Simulation summary

* orthorhombic NiPtSi₄ (#18): hybrid DFT (HSE06) wavenumber of the lowest-lying optical phonon at the Brillouin zone centre (negative if imaginary) 69.89 cm-1
* rhombohedral Ta₅C₃P₂ (#166): r2SCAN+SOC (remark: doubtful: it includes the strain energy of another functional's geometry) formation enthalpy -0.80 eV/atom
* tetragonal MgSc₂TiO (#123), with the lattice vectors of MgSc₂ZrO: PBEsol+DMFT maximum PM-phase persistent d-shell moment 0.740 μB, largest equal-time local magnetic moment of any d shell 1.847 μB, quasiparticle mass enhancement 1.528
* rhombohedral Ta₄ZrTe₁₀ (#160): DFT (r2SCAN) (remark: doubtful: it includes the strain energy of another functional's geometry) formation enthalpy -0.49 eV/atom
* monoclinic Sc₆Zr₃SO₂ (#12), sheared by +2.25% between the [001] and [010] axes: DFT (r2SCAN) DOS within ~0.4 eV of E_F 0.862 states/eV per atom, E(ε) − E(0) 1.403 meV atom⁻¹, shear stress σ_s 1.050 GPa
* C3H6N10O3 (P1), at 6 GPa: r2SCAN+D3(BJ) average volume per atom 7.8 Å³ per atom [measured: C3H6N10O3 (P1) at ambient pressure: volume 9.53 Å³/atom (296 K, diffraction)]
* rhombohedral NbSeSH (#160), -4.5% strain along the [11-20] axis, no transverse cell relaxation: HSE06+D3 calculated E_g 2.09 eV
* orthorhombic Sc₂S₃ (scandium(III) sulfide) (#70), -1.6% uniaxial strain parallel to [001]: DFT (PBEsol) average volume per atom 20.4 Å³ per atom
* Ti2Pb3 (Fdd2): PET-OMat-S (machine-learned potential) wavenumber of the lowest-lying optical phonon at the Brillouin zone centre (negative if imaginary) 40.43 cm-1
* orthorhombic LaPtGe₂ (#63), +3.6% strain along the [010] axis, no transverse cell relaxation: DFT (r2SCAN) DOS within ~0.2 eV of E_F 0.346 states/eV per atom, E(ε) − E(0) 13.59 meV atom⁻¹, uniaxial stress (tension positive) 5.615 GPa
* Au3Ag2Zn (Cmmm): MACE-MPA-0 (machine-learned potential) formation enthalpy -0.11 eV/atom
* tetragonal Ni₅CuP (#123), with the lattice vectors of Pt₅CuP: DFT (PBEsol) magnetization M 0.04 μB per atom
* β-tin: mTASK calculated E_g 0.00 eV [measured: band gap 0 eV (a metal, no gap)]
* Ca3Ti2O7 (Cmc21), at 20 GPa: DFT (r2SCAN) maximum first-shell bond length around oxygen 1.924 Å, volumetric strain -9.403 %
* rhombohedral Sc₅Hf₃As₈ (#166): r2SCAN+rVV10 DOS within ~0.4 eV of E_F 0.321 states/eV per atom
* monoclinic Ba₂BiTaO₆, -1.5% (010) biaxial strain: hybrid DFT (HSE06) calculated smallest direct gap 3.603 eV, hole effective mass m_h* harmonically averaged over directions 0.388 mₑ, E(ε) − E(0) 6.173 meV atom⁻¹, mean in-plane stress (negative in compression) -4.009 GPa [measured: Ba2BiTaO6 (R-3): band gap 3.2 eV (film, 40 nm, optical absorption)]
* hexagonal Li₃PdGa₃Sn₂ (#189): PET-MAD-S 1.6 (machine-learned potential) formation enthalpy -0.38 eV/atom
* hcp zinc: DFT (PBEsol) DOS within ~0.2 eV of E_F 0.181 states/eV per atom, mean Fermi speed 14.64 10⁵ m/s
* HgInPSe (R3m): SOGGA stiffness matrix element C44 18.88 GPa, isotropic Poisson ratio (VRH) 0.337, isotropic aggregate V_P 3.690 km/s, polycrystalline transverse sound velocity 1.829 km/s, Θ_D (elastic) 204.6 K
* CaTiH6 (R-3): hybrid DFT (HSE06) calculated E_g 0.18 eV
* hexagonal Ba₂In (#189): hybrid DFT (HSE06) wavenumber of the lowest-lying optical phonon at the Brillouin zone centre (negative if imaginary) 32.03 cm-1
* cubic Cs₂NaIrCl₆ (#225): hybrid DFT (HSE06) calculated E_g 3.12 eV
* rhombohedral CaLa₂SnO₆ (#148): DFT (LDA) formation enthalpy -3.24 eV/atom
* rhombohedral CoPd (#166), external pressure of 3 GPa: MEAM (force field) average volume per atom 13.0 Å³ per atom